ordered ZnS₀.₇₅Te₀.₂₅ in Amm2 was studied in MACE-MPA-0 (machine-learned potential), where its heat of formation equals -0.67 eV per atom.

pyrite-type PtSb₂ was studied in MACE-MPA-0 (machine-learned potential), where its heat of formation equals -0.47 eV per atom. Experiment gives it a formation enthalpy of -161 kJ/mol, or -0.556 eV per atom (at 298 K, by direct synthesis calorimetry).

Within PBE, BaSnGe2 in Cmcm (remark: doubtful: it includes the strain energy of another functional's geometry) is found to have a heat of formation of -0.36 eV per atom.

Within PBE+D3(BJ), NbSnS₄ in P-3m1 is found to have a heat of formation of -0.78 eV per atom.

ZrMoW2Te8 in Pm was studied in PET-OMat-S (machine-learned potential) (remark: doubtful: it includes the strain energy of another functional's geometry), where its heat of formation equals -0.24 eV per atom.

YAlO₃ in R-3c was studied in optB88-vdW (remark: doubtful: it includes the strain energy of another functional's geometry), where its heat of formation equals -3.70 eV per atom. When YAlO3 (perovskite, Pnma) is measured, the formation enthalpy is -1813.4 kJ/mol (298 K).

Within LDA, YScInN₃ in C2/m is found to have a heat of formation of -1.47 eV per atom.

Within PET-OMAD-S (machine-learned potential), YNb₂V₄Sn₆ in C222 is found to have a heat of formation of -0.30 eV per atom.

ordered Na₂FeZn₀.₅Cd₀.₅As₂ in I-42m was studied in PBEsol (remark: not the ground state), where its heat of formation equals -0.20 eV per atom.

Within LDA, Ag₂HgSiTe₄ in I-42m is found to have a heat of formation of -0.05 eV per atom.

NiTiO₂Br₂ in Pmm2 was studied in rev-vdW-DF2, where its heat of formation equals -1.74 eV per atom.

MoNi in P4/nmm was studied in PBEsol (remark: doubtful: it includes the strain energy of another functional's geometry), where its heat of formation equals 0.08 eV per atom.

Within PET-OMat-S (machine-learned potential), Zr₃CN in R-3 is found to have a heat of formation of -1.09 eV per atom.

A 2D sheet of ordered In₀.₅Ga₀.₅S in P6₃mc (1 layer) was studied in optB88-vdW (remark: doubtful: it includes the strain energy of another functional's geometry), where its heat of formation equals -0.64 eV per atom.

Mg₂LiNi₃In₂ in P-4m2 was studied in PBE, where its heat of formation equals -0.21 eV per atom.

Within PBE, K₂WBr₃Cl₃ in Fmm2 is found to have a heat of formation of -1.21 eV per atom.

Within PBE, Ta₈Si₇C in Fm-3m is found to have a heat of formation of -0.08 eV per atom.

Within rev-vdW-DF2, Ca₁₂N₄As₃P in Pm (remark: doubtful: it includes the strain energy of another functional's geometry) is found to have a heat of formation of -1.22 eV per atom.

Hf₂Cd in I4/mmm was studied in r2SCAN+rVV10, where its heat of formation equals -0.10 eV per atom.

Within r2SCAN, a sheet of ZrSn2SeS5 is found to have a heat of formation of -0.86 eV per atom.

Within r2SCAN+rVV10, a 2D sheet of ReSTe in R3m (1 layer) is found to have a heat of formation of 0.01 eV per atom.

ordered Cd₀.₂Zn₀.₈Te₀.₃S₀.₃Se₀.₄ in Pm was studied in r2SCAN (remark: doubtful: it includes the strain energy of another functional's geometry), where its heat of formation equals -0.72 eV per atom.

Within SevenNet-0 (machine-learned potential), BaMg₂Pb₂ in P4/nmm is found to have a heat of formation of -0.37 eV per atom.

TiMoSi₂ in P2₁/m was studied in LDA, where its heat of formation equals -0.59 eV per atom.